Compound, Space group, Case, Functional, Remark, Result, experiment
Hg6S2SeTe3, Cm, +2% biaxial strain in the (001) plane, Stillinger-Weber (force field), -, average volume per atom 30.1 A^3/atom, -
ordered PtS0.5Se1.5, #11, -0.5% axial strain in the [001] direction, PBE+D3(BJ), -, average volume per atom 19.2 A^3/atom, -
C14 Laves phase TiFe2, -, +1.2% axial strain in the [0001] direction, SevenNet-l3i5 (machine-learned potential), -, strain energy Es 0.718 meV per atom; applied uniaxial stress (σ > 0 for tension) 1.554 GPa, -
CdGa2S4, Fd-3m, -, PET-MAD-S 1.6+D3(BJ) (machine-learned potential), -, GH 26.81 GPa; Young's modulus E in the Hill approximation 72.80 GPa; second-order elastic constant C11 97.95 GPa; second-order elastic constant C12 79.05 GPa; second-order elastic constant C44 52.10 GPa; Poisson's ratio (Voigt–Reuss–Hill average) 0.358, -
Mn6CdGaC2, #123, -, SevenNet-0 (machine-learned potential), without LO-TO splitting, highest phonon wavenumber at q = 0 (without LO–TO splitting) 606 1/cm, -
ordered W0.5Mo0.5S2, -, 2D sheet, GGA-PBEsol, -, ionization energy 5.86 eV, -
PbSnSbBi, #160, -, PET-OMat-S (machine-learned potential), -, average volume per atom 36.7 A^3/atom, -
ordered AlP0.875As0.125, #8, -, GFN1-xTB (tight binding), -, compression modulus 69 GPa, -
MnNiZn2Te4, Pmm2, -1% biaxial strain in the (001) plane, PET-OMat-S (machine-learned potential), -, average volume per atom 28.0 A^3/atom, -
Ni3V4O6F6, #5, -, PBE+U, -, magnetic moment 0.10 Bohr magnetons per atom, -
ordered NiGe0.5Si0.5, #11, (001)-plane biaxial strain: -1.2%, GGA-PBEsol, -, lattice parameter along the a axis 5.166 Å; unit cell dimension b 3.330 Å; cell parameter along the c axis 5.738 Å; D_calc 7.338 g/cm^3; mean NN distance 2.283 Å; shortest center-to-vertex distance in the Si coordination polyhedron 2.256 Å, -
ordered Ga0.5Al0.5P, #115, -, PBE+D3(BJ), -, average volume per atom 20.2 A^3/atom, -
Ba2CaOsO6, #225, (111)-plane biaxial strain: -1%, WC, not the ground state, computed electronic band gap 0.00 eV, -
TiB, #62, -, PW91, -, DOS near EF (about ±0.4 eV) 0.555 states/eV per atom, -
TiTaNb2Ru4, #38, -, GGA-PBEsol, -, ΔEf -0.36 eV atom⁻¹, -
Hg2SSe, P3m1, -, GGA-PBEsol, doubtful, GH 13.90 GPa; Young's modulus E in the Hill approximation 38.45 GPa; second-order elastic constant C11 73.58 GPa; second-order elastic constant C12 49.56 GPa; second-order elastic constant C13 39.68 GPa; second-order elastic constant C33 87.76 GPa, -
CrZrCN, #160, (0001)-plane biaxial strain: -1.5%, SevenNet-0 (machine-learned potential), not the ground state, average volume per atom 10.5 A^3/atom, -
GaPO4, #82, -, GGA-PBE, -, ΔEf -2.11 eV atom⁻¹, "GaPO4 (trigonal, P3121): formation enthalpy -2.441 eV/atom"
Ag2TaNbO6, #146, (0001)-plane biaxial strain: +2.4%, PET-MAD-S 1.6 (machine-learned potential), -, average volume per atom 12.4 A^3/atom, -
SnGeSe2, -, "sheet, -1% uniaxial strain along a shortest lattice vector", MACE-MPA-0 (machine-learned potential), -, strain energy Es 0.240 meV per atom; uniaxial membrane stress (negative in compression) -0.169 N/m, -
CrB-type YbSi, -, -, r²SCAN+D4, doubtful: it includes the strain energy of another functional's geometry, ΔEf -0.70 eV atom⁻¹, "formation enthalpy -102.2 kJ/mol, or -0.5296 eV/atom (298 K, Knudsen effusion mass spectrometry and weight loss)"
MgSn2O5, Cmcm, -, rigid-ion Morse (force field), -, average volume per atom 13.0 A^3/atom, -
8H-ZnS, P63mc, "+2% biaxial strain in the (0001) plane, other dimensions held", PBEsol+D3(BJ), -, computed electronic band gap 2.16 eV, "unstrained ZnS (8H, P63mc): band gap 3.83 eV"
In2Al4P3As3, #8, -, r²SCAN, -, "computed direct gap Eg,dir 2.118 eV", -
InGaAsN, #24, -, SevenNet-l3i5 (machine-learned potential), without LO-TO splitting, highest phonon wavenumber at q = 0 (without LO–TO splitting) 400 1/cm, -
ferroelectric orthorhombic ZrO2, -, (001)-plane biaxial strain: -2%, rigid-ion Morse (force field), -, average volume per atom 11.1 A^3/atom, unstrained ZrO2 (Pca21): volume 11.28 Å³/atom (diffraction)
6H-SiC, #186, +3% axial strain in the [0001] direction, Tersoff (force field), -, strain energy Es 14.87 meV per atom; applied uniaxial stress (σ > 0 for tension) 15.12 GPa, -
SnFCl, #129, -, GGA-PBEsol, -, average volume per atom 18.9 A^3/atom, SnFCl (Pnma): volume 22.59 Å³/atom (diffraction)
WSeTe, -, "sheet, +2.4% biaxial strain in its plane", GGA-PBEsol, without LO-TO splitting, highest phonon wavenumber at q = 0 (without LO–TO splitting) 277 1/cm, -
rock-salt LaSe, Fm-3m, -, PW91, -, DOS near EF (about ±0.2 eV) 0.636 states/eV per atom; average Fermi velocity 6.498 10⁵ m/s, -
Pd2Ni6GeSi7, #6, -1.5% axial strain in the [010] direction, MS2, -, DOS near EF (about ±0.4 eV) 0.281 states/eV per atom, -
ZrC, #194, -, r²SCAN+rVV10+SOC, -, Fermi-level density of states 0.150 states/eV per atom, -